Calculations on the neutral Si_i defect in trigonal Si3GeSn2 [P3m1, No. 156] (24-site supercell) with DFT-PBE yield a density of states within about 0.4 eV of the Fermi level of 0.189 states/eV per atom.
Calculations on WC [Fm-3m] with PW91 yield a density of states within about 0.4 eV of the Fermi level of 0.512 states/eV per atom.
Calculations on a neutral C interstitial in monoclinic BaBiO3 [C2/m] (30-atom cell) with DFT-PBE yield a density of states within about 0.4 eV of the Fermi level of 0.043 states/eV per atom.
Calculations on tetragonal RuHfSr2O6 [I4/m, No. 87] with PBE+rVV10L yield a density of states within about 0.4 eV of the Fermi level of 0.289 states/eV per atom, a spin polarisation near the Fermi level of -72.26 % and a largest spin moment on one atom of 1.399 μB.
With DFT-PBE, we obtain for cubic Ag3Sb [Pm-3m, No. 221] a density of states within about 0.4 eV of the Fermi level of 0.302 states/eV per atom and an energy of mixing from Ag and Sb in the Fm-3m structure of -54.21 meV/atom.
Calculations on the Pb_Nb defect in trigonal NbVCN [P3m1, No. 156] (25% Pb substitution) with rev-vdW-DF2 yield a density of states within about 0.4 eV of the Fermi level of 0.514 states/eV per atom.
With DFT-PBE, we obtain for cubic Au3Co [Pm-3m, No. 221] (remark: not the ground state) a density of states within about 0.4 eV of the Fermi level of 0.881 states/eV per atom, a spin polarisation near the Fermi level of -64.64 %, a largest spin moment on one atom of 1.919 μB, a Drude plasma energy (mean over directions) of 6.203 eV, a resistivity times mean free path, ρλ (mean over directions) of 9.368 10⁻¹⁶ Ω m² and an energy of mixing from Au and Co in the Fm-3m structure of 217.1 meV/atom.
Calculations on Si5C2Ge3 [Cm] with DFT-PBEsol yield a density of states within about 0.4 eV of the Fermi level of 0.167 states/eV per atom.
Calculations on Ga substituting for Nb in a sheet of NbMoSe4 (16.7% Ga) with GFN1-xTB (tight binding) yield a density of states within about 0.4 eV of the Fermi level of 0.548 states/eV per atom.
With DFT-PBE, we obtain for a neutral Ag vacancy in Au3Ag [R-3m] (32-atom cell) (remark: doubtful) a density of states within about 0.4 eV of the Fermi level of 0.336 states/eV per atom.
With DFT-PBE, we obtain for the P_N defect (site 2 of 6) in trigonal Nb2ZrHf3N6 [P3m1, No. 156] (site fraction 1/18) a density of states within about 0.4 eV of the Fermi level of 0.367 states/eV per atom.
With DFT-PBEsol, we obtain for L12 PtFe3 [Pm-3m, No. 221] a density of states within about 0.4 eV of the Fermi level of 1.239 states/eV per atom, a spin polarisation near the Fermi level of -29.04 % and a largest spin moment on one atom of 2.604 μB. In experiments on it, the ordered moment is 2.7 μB (for Fe).
With r2SCAN+SOC, we obtain for the Zn_Au defect (site 2 of 3) in trigonal Sn6CuAu5 [P-3m1, No. 164] (6.67% Zn substitution) a density of states within about 0.4 eV of the Fermi level of 0.322 states/eV per atom.
Calculations on the Fe_Co defect in tetragonal Co2YB2 [I4/mmm, No. 139] (site fraction 1/10) with DFT-PBEsol yield a density of states within about 0.4 eV of the Fermi level of 0.403 states/eV per atom.
Calculations on HfTaNb2C4 [P4/mmm] with DFT-PBE (remark: doubtful) yield a density of states within about 0.4 eV of the Fermi level of 0.328 states/eV per atom.
With DFT-PBEsol, we obtain for the In_Sn defect in trigonal Si3Ge2Sn [P3m1, No. 156] (site fraction 1/4) a density of states within about 0.4 eV of the Fermi level of 0.116 states/eV per atom.
With DFT-PBEsol, we obtain for the neutral V_Sb defect (next to 4 Ni and 8 Pt) in tetragonal Ni3Pt3Sb2 [P-4m2, No. 115] (32-site supercell) a density of states within about 0.4 eV of the Fermi level of 0.719 states/eV per atom.
With DFT-PBE, we obtain for Ti2FeCo [P4/mmm] a density of states within about 0.4 eV of the Fermi level of 0.715 states/eV per atom, a spin polarisation near the Fermi level of 38.10 %, a largest spin moment on one atom of 0.869 μB and an energy of mixing from TiFe and TiCo in the Pm-3m structure of 4.012 meV/atom.
With DFT-PBEsol, we obtain for orthorhombic AlMgB4 [Immm, No. 71] a density of states within about 0.4 eV of the Fermi level of 0.141 states/eV per atom.
Calculations on tetragonal NiCoFe2 [P4/mmm, No. 123] with DFT-PBEsol yield a density of states within about 0.4 eV of the Fermi level of 1.097 states/eV per atom, a spin polarisation near the Fermi level of -69.37 % and a largest spin moment on one atom of 2.672 μB.
With DFT-PBE, we obtain for the Li_Cu defect in tetragonal Al4CuRh [I422, No. 97] (site fraction 1/4) a density of states within about 0.4 eV of the Fermi level of 0.410 states/eV per atom.
With DFT (LDA), we obtain for SrHg [Pm-3m] a density of states within about 0.4 eV of the Fermi level of 0.615 states/eV per atom.
Calculations on Ni2PSbS2 [P21] with revTPSS yield a density of states within about 0.4 eV of the Fermi level of 0.498 states/eV per atom.
With DFT-PBEsol, we obtain for the Nb_Sn defect in hexagonal ordered Sn0.25Si0.25Ge0.5 [P63mc, No. 186] (with 25% niobium and +0.8% equibiaxial strain parallel to (0001) in the ordered crystal's frame) a density of states within about 0.4 eV of the Fermi level of 0.276 states/eV per atom.